{"formula": "PtPdSi2", "sg": "P21/m", "case": "-2% biaxial strain in the (010) plane", "xc": "rev-vdW-DF2", "computed band gap [eV]": 0.0}
{"formula": "trigonal ZrPCl", "sg": "#156", "xc": "DFT-PBE", "computed band gap [eV]": 1.7}
{"formula": "tetragonal Ba3Si2", "sg": "#96", "xc": "DFT-HSE06", "computed band gap [eV]": 0.8}
{"formula": "monoclinic WCl2Br2", "sg": "#8", "case": "under 3 GPa pressure", "xc": "PBE+D3(BJ)", "computed band gap [eV]": 0.0}
{"formula": "chalcopyrite cadmium silicon arsenide", "observed": "band gap = 1.55 eV", "xc": "B3LYP", "computed band gap [eV]": 1.4}
{"formula": "tetragonal Sr2SnTiO6", "sg": "#123", "case": "under 12 GPa pressure", "xc": "DFT-PBEsol", "computed band gap [eV]": 3.1}
{"formula": "trigonal SiGe", "sg": "#156", "case": "under 2 GPa pressure", "observed": "Si0.5Ge0.5 (alloy, amorphous): optical gap = 1.45 eV (film, hydrogenated a-Si,Ge:H, about 50 at.% Ge, glow discharge, Tauc plot)", "xc": "GW (G₀W₀@PBE)", "computed band gap [eV]": 0.8}
{"formula": "rhombohedral RbBe2BO3F2", "sg": "#155", "observed": "optical gap = 7.75 eV (UV absorption edge)", "xc": "DFT-r2SCAN", "computed band gap [eV]": 6.7}
{"formula": "cubic strontium stannate", "case": "uniaxial [001] strain of +2%, laterally clamped", "observed": "unstrained SrSnO3 (Pnma): band gap = 4.16 eV", "xc": "rev-vdW-DF2", "computed band gap [eV]": 0.5}
{"formula": "trigonal NbSiC2", "sg": "#156", "case": "uniaxial strain ∥ [1-100]: -1.5%", "xc": "AM05", "computed band gap [eV]": 0.0}
{"formula": "rutile nickel(II) fluoride", "sg": "#136", "case": "(001) plane strained biaxially by +2.4%, remaining dimensions unchanged", "observed": "unstrained NiF2 (P42/mnm): band gap = 9.0 eV", "xc": "PBE+U", "computed band gap [eV]": 5.3}
{"formula": "trigonal Ge3Si", "sg": "#156", "case": "(0001) plane strained biaxially by -2.25%, remaining dimensions unchanged", "xc": "GFN1-xTB (tight binding)", "computed band gap [eV]": 0.0}
{"formula": "orthorhombic Bi2TaSbO8", "sg": "#65", "xc": "HSE06@PBE", "computed band gap [eV]": 1.6}
{"formula": "tetragonal RuCoSi2", "sg": "#123", "case": "under 3 GPa pressure", "xc": "DFT-PBE", "computed band gap [eV]": 0.0}
{"formula": "Al3InAs4", "sg": "P-43m", "xc": "DFT-HSE06", "computed band gap [eV]": 2.1}
{"formula": "TiGeC2", "sg": "P63mc", "case": "+1.6% biaxial strain in the (0001) plane", "xc": "GW (G₀W₀@PBE)", "computed band gap [eV]": 1.6}
{"formula": "tetragonal SnGeO4", "sg": "#109", "case": "+1.5% (001) biaxial strain", "xc": "revPBE+D3", "computed band gap [eV]": 0.3}
{"formula": "orthorhombic BaSrZr2O6", "sg": "#38", "case": "uniaxial [010] strain of +1.5%, laterally clamped", "xc": "DFT-PBEsol", "computed band gap [eV]": 3.2}
{"formula": "alpha-Al2S3", "sg": "P61", "observed": "band gap = 4.1 eV (α, 300 K)", "xc": "PBE0@PBE", "computed band gap [eV]": 4.8}
{"formula": "BaCl2", "sg": "P-62m", "case": "-1% uniaxial strain along [11-20]", "xc": "LAK", "computed band gap [eV]": 5.2}
{"formula": "CdZnS2", "sg": "Pmc21", "xc": "rSCAN", "computed band gap [eV]": 1.9}
{"formula": "orthorhombic perovskite BTO", "case": "(010) plane strained biaxially by -4.5%, remaining dimensions unchanged", "observed": "BaTiO3 (P4mm): band gap = 3.3 eV (n-type)", "xc": "DFT-PBE", "computed band gap [eV]": 2.2}
{"formula": "Sn2SiGeO8", "sg": "Pmmm", "xc": "DFT-r2SCAN", "computed band gap [eV]": 1.9}
{"formula": "hexagonal ZrZnP", "sg": "#189", "case": "uniaxial [0001] strain of +2.4%, laterally clamped", "xc": "DFT-PBE", "computed band gap [eV]": 0.0}
{"formula": "tetragonal CuZn2InSe4", "sg": "#121", "xc": "DFT-HSE06", "computed band gap [eV]": 1.3}
{"formula": "rock salt tin(II) telluride", "sg": "#225", "case": "under 2 GPa pressure", "observed": "SnTe (NaCl type, Fm-3m) at ambient pressure: band gap = 0.3 eV", "xc": "PW91", "computed band gap [eV]": 0.0}
{"formula": "AgCu2Al", "sg": "P3m1", "case": "at 7.5 GPa", "xc": "DFT-PBEsol", "computed band gap [eV]": 0.0}
{"formula": "cubic STO", "sg": "#221", "case": "under 20 GPa pressure", "observed": "SrTiO3 (cubic perovskite, Pm-3m) at ambient pressure: band gap = 3.3 eV (indirect, approximate)", "xc": "rSCAN", "computed band gap [eV]": 2.5}
{"formula": "tetragonal WNbC2", "sg": "#123", "case": "using the TaNbC2 cell parameters", "xc": "DFT-r2SCAN", "computed band gap [eV]": 0.0}
{"formula": "tetragonal LiCa2LaTi4O12", "sg": "#139", "case": "using the LiSr2LaTi4O12 cell parameters", "xc": "r2SCAN0", "computed band gap [eV]": 4.6}
{"formula": "orthorhombic Ta3NbO10", "sg": "#38", "case": "(001) plane strained biaxially by -3.6%, remaining dimensions unchanged", "xc": "DFT-r2SCAN", "computed band gap [eV]": 3.5}
{"formula": "CsCl-type thallium(I) chloride", "observed": "band gap = 3.2 eV (cubic)", "xc": "PBE0", "computed band gap [eV]": 3.2}